First-principles data

L10 FePt (space group P4/mmm), at 10 GPa by WC -> magnetic moment 1.62 μB/atom [measured: FePt (P4/mmm) at ambient pressure: net moment 1.7 μB/atom]
trigonal Lu$_2$Ge$_2$O$_5$ (space group P$\bar{3}$m1), pressurized to 4.5 GPa by DFT-PBE -> lattice constant a 3.370 Å, mean distance to the nearest neighbour 2.250 Å, shortest distance from Ge to its first shell of neighbours 2.371 Å, longest distance from Ge to its first shell of neighbours 2.396 Å
trigonal PbZnNCl (space group P3m1), (0001) in-plane biaxial strain of -3% by rev-vdW-DF2 -> electron effective mass 0.29 m_e
trigonal V$_2$GeSn (space group P3m1) by PET-OMat-S (machine-learned potential) -> volume 19.4 Å³/atom
tetragonal CdZnCl$_4$ (space group I$\bar{4}$), (100) in-plane biaxial strain of -0.5% by HSE06@PBE -> calculated band gap 5.01 eV
rhombohedral Hf$_2$Zr$_2$C$_3$N (space group R$\bar{3}$m), (0001) biaxial strain, ε$_∥$ = -3.6%, ε$_⊥$ = 0 by LAK -> calculated band gap 0.00 eV
trigonal Zn$_3$S$_2$Se (space group P3m1), P3m1 ordering, 33% unlike pairs by DFT-PBEsol -> formation energy -0.75 eV/atom
tetragonal LiSrGaP$_2$ (space group I$\bar{4}$m2), uniaxial [110] strain of +1% by DFT-PBEsol -> calculated smallest direct gap 0.775 eV
monoclinic LuInO$_2$Se (space group P2/m), pressurized to 10 GPa by MACE-MPA-0 (machine-learned potential) -> volume 16.8 Å³/atom
tetragonal LaBC (space group I4mm) by optB88-vdW -> formation energy -0.02 eV/atom
chalcopyrite CuGaSe$_2$, (001) in-plane biaxial strain of +1.6% by DFT-PBEsol -> energy relative to the unstrained cell 2.736 meV/atom, mean in-plane stress, positive in tension 1.270 GPa
monoclinic GeSi$_2$O$_6$ (space group C2) by RPBE (remark: doubtful: it includes the strain energy of another functional's geometry) -> formation energy -2.11 eV/atom
monoclinic SnPt$_3$Se$_8$ (space group C2/m), (100) in-plane biaxial strain of -1% by PBE+D3(BJ) -> volume 21.0 Å³/atom
rhombohedral Hf$_4$Zr$_3$N$_7$ (space group R$\bar{3}$m), strained +4.5% in shear between [0001] and [1$\bar{1}$00] by DFT-r2SCAN -> mean distance to the nearest neighbour 2.228 Å, shortest distance from Hf to its first shell of neighbours 2.200 Å, longest distance from Hf to its first shell of neighbours 2.328 Å
orthorhombic InGaNSb (space group Pmm2) by DFT-PBE -> density of states within about 0.2 eV of the Fermi level 0.280 states/eV per atom, mean Fermi velocity 7.577 10⁵ m/s
W2SSe3 (space group P21/m) by GFN1-xTB (tight binding) -> energy relative to the Pmn21 order 5.985 meV/atom
tetragonal In$_2$AsP (space group P$\bar{4}$m2), (001) in-plane biaxial strain of +2.4% by PET-OMAD-S (machine-learned potential) -> volume 27.3 Å³/atom
α-AlPO$_4$ by PET-OMat-S+D3(BJ) (machine-learned potential) -> volume 12.9 Å³/atom [measured: volume 12.86 Å³/atom (diffraction)]
tetragonal WMoO$_6$ (space group P4mm) by DFT (LDA) (remark: doubtful: the gap is so narrow that the bands may be crossed or inverted) -> calculated band gap 0.11 eV
tetragonal NbCo$_2$Al (space group P4/mmm) by SevenNet-0 (machine-learned potential) (remark: without LO-TO splitting) -> highest zone-center phonon 272 cm-1
tetragonal Fe$_2$CoPd (space group P4/mmm), strained +4.5% in shear between [100] and [001] by WC -> density of states within about 0.2 eV of the Fermi level 0.972 states/eV per atom, mean Fermi velocity 3.499 10⁵ m/s, spin polarisation near the Fermi level -62.44 %, largest spin moment on one atom 2.731 μB
Cs2LaTa2O8 (space group P4/mmm), -0.8% uniaxial strain along [100] by DFT-PBE -> calculated band gap 0.00 eV
rhombohedral ZrRuN$_2$ (space group R$\bar{3}$m) by DFT-r2SCAN -> density 8.594 g/cm³, mean distance to the nearest neighbour 2.199 Å, lattice constant a 3.307 Å, lattice constant c 13.48 Å, mean distance from the Ru site to its 6 nearest neighbours 2.181 Å
tetragonal Sc$_3$V$_3$Tl$_2$C$_2$ (space group P$\bar{4}$m2), (110) in-plane biaxial strain of +1% by DFT-PBE -> magnetic moment 0.31 μB/atom
trigonal ZrSSe (space group P3m1) by optB88-vdW -> volume 24.5 Å³/atom
tetragonal Zr$_3$TiO$_8$ (space group P$\bar{4}$m2), pressurized to 4 GPa by MACE-MPA-0 (machine-learned potential) -> volume 11.1 Å³/atom
Ti3Co2Al2 (space group C2/m), +1.5% biaxial strain in the (001) plane by DFT-PBEsol -> longest distance from Al to its first shell of neighbours 3.254 Å, strain normal to the (001) plane -1.653 %
orthorhombic Ba$_2$SrTi$_3$O$_9$ (space group Pmm2) by DFT-r2SCAN -> lattice constant a 3.960 Å, lattice constant b 11.88 Å, lattice constant c 4.021 Å, density 5.705 g/cm³, mean distance to the nearest neighbour 2.089 Å, shortest distance from Ba to its first shell of neighbours 2.784 Å
tetragonal Cu$_2$In$_2$SnSb (space group P$\bar{4}$m2) by SevenNet-0 (machine-learned potential) -> volume 22.7 Å³/atom
orthorhombic SrPbNd$_4$O$_8$ (space group Amm2), (010) in-plane biaxial strain of +3% by DFT-PBE -> magnetic moment 0.86 μB/atom
tetragonal HfO$_2$ (space group P4$_2$/nmc), strained +3% in shear between [100] and [001] by PET-OMAD-S (machine-learned potential) -> lowest optical phonon at the zone centre (negative if imaginary) 90.18 cm⁻¹
NaGaTe2 (sodium gallium telluride) (space group I4/mcm, No. 140), on the lattice of NaInTe2 by DFT-PBEsol -> elastic constant C33 60.17 GPa, elastic constant C44 3.35 GPa, Poisson's ratio (Hill average) 0.359